Calculated properties

DFT (PBEsol) gives Zn2PdTi in P4/mmm (-0.8% (100) biaxial strain) a density of states within about 0.2 eV of the Fermi level of 0.813 states/eV per atom, a mean Fermi velocity of 3.421 10⁵ m/s, an energy relative to the unstrained cell of 0.522 meV/atom and a mean in-plane stress, positive in tension of -0.503 GPa. DFT (PBE) gives HFeO2 in Cmcm (relaxed from Cmcm) a volume of 9 Å³ per atom. In the lab, it shows a volume of 9.26 Å³/atom (diffraction). PET-OMat-S+D3(BJ) (machine-learned potential) gives hexagonal ZnTe in P63mc (-3% strain along the [0001] axis, no transverse cell relaxation) a lowest optical phonon at the zone centre (negative if imaginary) of 21.51 cm⁻¹. DFT-LDA gives VTiO4 in I-4m2 (under 16 GPa) a net moment of 0.1 μB per atom. rev-vdW-DF2 predicts that BSb in P63/mmc has a lowest optical phonon at the zone centre (negative if imaginary) of -132.6 cm⁻¹. DFT (PBEsol) predicts that an isolated sheet of WTaS4 has a work function of 5.9 eV. DFT (PBE) predicts that CuBaB2O5 in C2 (+4.5% (001) biaxial strain) has a net moment of 0.1 μB per atom. MACE-MPA-0 (machine-learned potential) predicts that EuSnO2Cl2 in P4mm has an elastic constant C11 of 118.7 GPa, an elastic constant C12 of 29.07 GPa, an elastic constant C13 of 27.43 GPa, an elastic constant C33 of 72.69 GPa and an elastic constant C44 of -53.63 GPa. DFT (PBEsol) gives TaFePb2O6 in Fm-3m (+2% uniaxial strain parallel to [111]) (remark: not the ground state; doubtful: the gap is so narrow that the bands may be crossed or inverted) a calculated band gap of 0.1 eV. DFT (PBEsol) predicts that ZrO2 in Pca21 (remark: doubtful) has a mean electron mass of 1.91 electron masses. PET-MAD-S 1.6 (machine-learned potential) predicts that Ge3C in C2/m (remark: without LO-TO splitting) has a top optical phonon of 983 cm⁻¹. MACE-MPA-0 (machine-learned potential) predicts that NbTaLi2O6 in C2/c has a highest zone-centre vibration of the computed cell of 726.0 cm⁻¹ and an energy relative to the C2 order of -0.001 meV/atom. DFT (PBEsol) predicts that CdHg2Se3 in P3m1 has a lowest optical phonon at the zone centre (negative if imaginary) of 21.21 cm⁻¹. SevenNet-0+D3(BJ) (machine-learned potential) predicts that W4Se5Te3 in P3m1 (-0.5% uniaxial strain along [1-100]) has a volume of 22 Å³ per atom. DFT (PBEsol) predicts that AlInAsSb in P3m1 has a lattice constant a of 4.295 Å, a lattice constant c of 7.136 Å, a density of 4.930 g/cm³, a mean distance to the nearest neighbour of 2.611 Å, a shortest distance from Al to its first shell of neighbours of 2.569 Å and a longest distance from Al to its first shell of neighbours of 2.668 Å. DFT (PBE) predicts that CdMg2Cu3Sb4 in P-42m has a calculated band gap of 0.0 eV.